DFT-PBE run on ScAlO3(11-20) (R3c, #161), 10.2 Å film finished: IP = 6.65 eV
revPBE run on Mg3Cd, slab model of the (10-11) surface, about 7 Å thick (remark: doubtful: the k-mesh, or the interpolation on it, may be too coarse) finished: DOS near EF (about ±0.2 eV) = 0.398 states/eV per atom
PET-MAD-S 1.6 (machine-learned potential) run on AuSbTe2(11-20) (R3m, #160), 8.3 Å film finished: surface energy per unit area = 0.32 J/m²
revTPSS run on In2Ga6P6SbAs (P1) finished: harmonic mean of the directional hole effective masses = 0.147 m_e, mixing energy relative to InGa3P3As and InGa3P3Sb in the P1 structure = 2.634 meV/atom
DFT (LDA) run on Mn3Se2Te (P-3m1), Bi substituting for Te, 1 in 6 (remark: doubtful: it includes the strain energy of another functional's geometry) finished: substitutional energy = 1.31 eV
HSE06@PBE run on KAuCl4 (P21/c) finished: calculated HOMO-LUMO gap = 2.819 eV
revPBE run on InAlPAs(11-20) (P3m1, #156), 10.3 Å film finished: EA = 3.81 eV
DFT-PBE run on HfTiN2(11-20) (P-6m2, #187), 6.1 Å film finished: average nearest-neighbor distance = 2.045 Å, film thickness t from the outermost nuclear positions = 4.606 Å, shortest interatomic distance = 1.959 Å
MACE-MPA-0 (machine-learned potential) run on InGaS3 (R3c, #161), point defect Va_Ga⁰, 30-atom cell, from the pure elements finished: formation enthalpy = 3.43 eV
DFT-PBE run on TaW2MoN4(11-20) (P3m1, #156), 7.2 Å film finished: work function Φ = 4.34 eV
SevenNet-0 (machine-learned potential) run on Al2In2BP5 (Cm) finished: transverse sound velocity vt of the polycrystalline aggregate = 2.854 km s⁻¹, elastic Debye temperature θD = 348.4 K
BLYP run on HfWCo(1 1 0) (Fmmm, #69), 8.5 Å film finished: DOS near EF (about ±0.2 eV) = 1.036 states/eV per atom
B3LYP+D3(BJ) run on MgZnO2 (R-3m, #166), under -1.5% of biaxial strain in the (0001) plane ({111} on the underlying cubic axes) finished: calculated largest energy gap near the Fermi level = 5.000 eV, calculated HOMO-LUMO gap = 5.000 eV [observed: MgZnO2 (alloy, P63mc): band gap = 4.5 eV (film)]
DFT-r2SCAN run on Sn3Si8Ge (P31m) finished: calculated HOMO-LUMO gap = 0.031 eV
DFT-PBEsol run on Sn2GeSiO8 (C2, #5), point defect Va_O⁰ (next to 1 Ge), 24-atom cell (remark: doubtful: it relaxed to a cell whose proportions differ from the given one's by over 8%) finished: calculated largest energy gap near the Fermi level = 1.317 eV, calculated HOMO-LUMO gap = 1.317 eV
PET-MAD-S 1.6 (machine-learned potential) run on rock-salt ZrN (Fm-3m, #225) finished: B0 = 209 GPa [observed: bulk modulus = 248 GPa]
GFN1-xTB (tight binding) run on ZrMoS4 (P-6m2, #187), point defect Nb_Mo, 25% Nb (remark: doubtful: it relaxed to a cell whose proportions differ from the given one's by over 8%) finished: DOS near EF (about ±0.4 eV) = 0.486 states/eV per atom
DFT (LDA) run on 2H-NbS2, 2D sheet, 2 layers finished: DOS near EF (about ±0.2 eV) = 0.829 states/eV per atom
r2SCAN+D3(BJ) run on CdI2-type MgBr2 (P-3m1, #164), 2D sheet, 4 layers finished: IP = 7.66 eV
RPBE run on AlIn5As6 (Cm), (010) surface, 19.1 Å film (remark: doubtful: it includes the strain energy of another functional's geometry) finished: surface energy per unit area = 0.36 J/m²
DFT-PBE run on Mg3CdF8 (Pmmm, #47), point defect Va_F⁰ (site 2 of 4), 36-atom cell, from the pure elements (remark: doubtful: it includes the strain energy of another functional's geometry) finished: formation enthalpy = 6.45 eV
DFT-PBE run on Al3AsN2 (Cmc21, #36) finished: density ρ = 3.698 g/cm³, average nearest-neighbor distance = 2.015 Å, a-axis lattice constant = 10.39 Å, b-axis length = 5.862 Å, lattice parameter c = 5.425 Å, mean interatomic distance between arsenic and its 4 nearest neighbouring atoms = 2.459 Å
LDA (VWN) run on VS2 (P-3m1, #164), 2D sheet, 1 layer finished: DOS near EF (about ±0.2 eV) = 0.787 states/eV per atom
PET-OMat-S (machine-learned potential) run on Co4Cu (Immm) finished: average volume per atom = 11.1 Å3/atom